First-principles data

According to PET-OMat-S (machine-learned potential), Bi substituting for As in Sc4AsSb3 (space group Cmmm) (1 in 4) has a substitution energy E_sub of 1.31 eV.
According to MS-B86bl, BaSrFe2O6 (space group P4/mmm) has a N(E) within ~0.4 eV of EF of 0.202 states/eV per atom, a near-EF spin polarization of -14.28 % and a largest on-site spin moment of 3.198 Bohr magnetons.
According to r²SCAN, the (10-10) surface of HfNi3Zn2 (space group P-3m1) (7.2 Å film) has an average nearest-neighbour interatomic distance of 2.443 Å, a separation of the film's two opposite outermost atomic planes of 5.761 Å and a separation of the closest pair of atoms of 2.374 Å.
According to HISS+SOC, InAl3P2Sb2 (11-20) (space group P3m1) (8.3 Å film) (remark: doubtful: it includes the strain energy of another functional's geometry) has a γ_surf of 0.60 J m⁻².
According to HSE06, substitutional As on the N site (As(N)) in In6NP5 (space group P3m1) (1 in 4) has a calculated energy of the lowest unoccupied state relative to the highest occupied state of 0.164 eV.
According to optPBE-vdW, a 2D sheet of MnV2S6 (space group C2/m) (2 layers) (remark: doubtful) has a N(E) within ~0.2 eV of EF of 0.391 states/eV per atom, a near-EF spin polarization of -44.87 % and a largest on-site spin moment of 1.872 Bohr magnetons.
According to r²SCAN, a neutral Cd vacancy defect (v(Cd)) (site 3 of 3) in Cd3Zn5Se8 (space group Pmm2) (32-atom cell) has a calculated width of the largest electronic gap close to EF of 1.329 eV and a calculated energy of the lowest unoccupied state relative to the highest occupied state of 0.000 eV.
According to r²SCAN+D3(BJ), a 2D sheet of 1T-hafnium(IV) selenide (space group P-3m1) (4 layers) has a conduction band minimum below the vacuum level of 5.01 eV.
At the MS1 level, a sheet of MgI2 (space group R-3m) (2 layers) shows an electron band mass of 0.40 mₑ.
At the r²SCAN level, LaScRu2O6 (space group R3) shows a ΔEf of -2.31 eV/atom.
At the HSE06 level, Ta7Ir6 (10-11) (space group R-3m) (8.9 Å film) shows a N(E) within ~0.2 eV of EF of 0.696 states/eV per atom.
At the GW (G0W0 from r²SCAN) level, Hf3SSe5 (space group Cm) shows a calculated energy gap of 1.42 eV.
At the vdW-DF-cx level, a 2D sheet of IrNi3Se8 (space group P-3m1) (1 layer) (remark: doubtful: it includes the strain energy of another functional's geometry) shows a ΔEf of -0.14 eV/atom.
At the LDA level, Ag6InAl (11-20) (space group R-3) (3.8 Å film) (remark: doubtful: it includes the strain energy of another functional's geometry) shows a γ_surf of 1.21 J m⁻².
At the r²SCAN level, Mg3VO4 (space group P2/c) shows a lattice parameter along the a axis of 5.200 Å, a b lattice parameter of 5.987 Å and a unit-cell edge length c of 5.143 Å.
At the PBEsol level, Al2Ge2O7 (001) (space group C2/c) (9.1 Å film) shows a γ_surf of 1.14 J m⁻².
According to r²SCAN+rVV10, a 2D sheet of ScSb5Se6Te3 (remark: doubtful) has a conduction band minimum below the vacuum level of 3.81 eV.
According to PBEsol, CuBSSe (space group Cc) has a directionally averaged hole effective mass (harmonic mean) of 0.349 mₑ, a G_Hill of 59.57 GPa, a Young's modulus (Voigt–Reuss–Hill average) of 152.2 GPa, a Poisson's ratio (Voigt–Reuss–Hill average) of 0.278 and a longitudinal acoustic velocity (polycrystalline average) of 6.161 km s⁻¹.
According to PBEsol, VPt3 (311) (space group Pm-3m) (5.8 Å film) has an average nearest-neighbour interatomic distance of 2.535 Å, a separation of the film's two opposite outermost atomic planes of 4.473 Å and a separation of the closest pair of atoms of 2.361 Å.
According to r²SCAN+SOC, a neutral In antisite on the Pt site (In(Pt)) (site 3 of 4) in Pt9ZnIn2 (space group P4/mmm) (24-atom cell) has a N(E) within ~0.4 eV of EF of 0.558 states/eV per atom.
At the PBEsol level, a neutral Cu antisite on the Fe site (Cu(Fe)) in Cu2FeSiSe4 (space group Fmm2) (32-atom cell) (remark: doubtful: the moment doesn't fit the electron count, so bands are partly filled on this k-mesh) shows a net spin magnetisation per cell of 3.566 Bohr magnetons and a largest on-site spin moment of 3.052 Bohr magnetons.
At the PBEsol level, substitutional Cd on the Sc site (Cd(Sc)) in ScNi2AsO6 (space group R3) (1 in 4) shows a substitution energy E_sub of 6.49 eV.
According to BEEF-vdW, ZrMn6AlIn5 (space group P-6m2) has a N(E) within ~0.4 eV of EF of 0.996 states/eV per atom, a near-EF spin polarization of -38.88 % and a largest on-site spin moment of 3.036 Bohr magnetons.
According to EV93, substitutional O on the F site (O(F)) in PtS4F (space group P-1) (1 in 4) (remark: doubtful) has a net spin magnetisation per cell of 0.331 Bohr magnetons and a largest on-site spin moment of 0.056 Bohr magnetons.
At the HSE06 level, Y5Sc3As8 (space group R-3m) shows a volume per atom of 22.9 A^3/atom.
According to LDA+U, Sb substituting for Pt in a sheet of MnPt3O8 (1 in 9) has an E_vac − E_VBM of 6.61 eV.
At the HSE06 level, neutral H at an interstitial site (H(i)) in Ba2MgSeO6 (space group Fm-3m) (40-atom cell) shows a calculated width of the largest electronic gap close to EF of 1.378 eV, a calculated energy of the lowest unoccupied state relative to the highest occupied state of 0.875 eV, a net spin magnetisation per cell of 1 Bohr magnetons and a largest on-site spin moment of 0.176 Bohr magnetons.
At the LDA level, Ga12Al6O2N13As3 (space group P31m) (middle pair) (remark: doubtful: it includes the strain energy of another functional's geometry) shows a defect pairing energy (negative when pairing is favourable) of -1.825 eV.
Experimentally, undoped CuInSnS4 (alloy, Fd-3m) has a band gap of 1.52 eV (UV-vis-NIR spectroscopy). According to LDA, substitutional Si on the In site (Si(In)) in CuInSnS4 thiospinel (space group Imma) (1 in 4) has a calculated width of the largest electronic gap close to EF of 0.339 eV and a calculated energy of the lowest unoccupied state relative to the highest occupied state of 0.000 eV.
At the HSE06 level, a film with its surfaces parallel to the (100) planes of Na4InBr5 (about 14 Å thick ({310} on the underlying cubic axes), with K for the outermost Na) shows a calculated minimum direct energy gap of 2.931 eV.
At the r²SCAN level, a film with its surfaces parallel to the (100) planes of IrCu (about 11 Å thick ({111} on the underlying cubic axes)) shows a N(E) within ~0.2 eV of EF of 1.182 states/eV per atom.
According to r²SCAN, Sn6AsTe3S2 (space group C2/m) has a separation of the closest pair of atoms of 2.882 Å.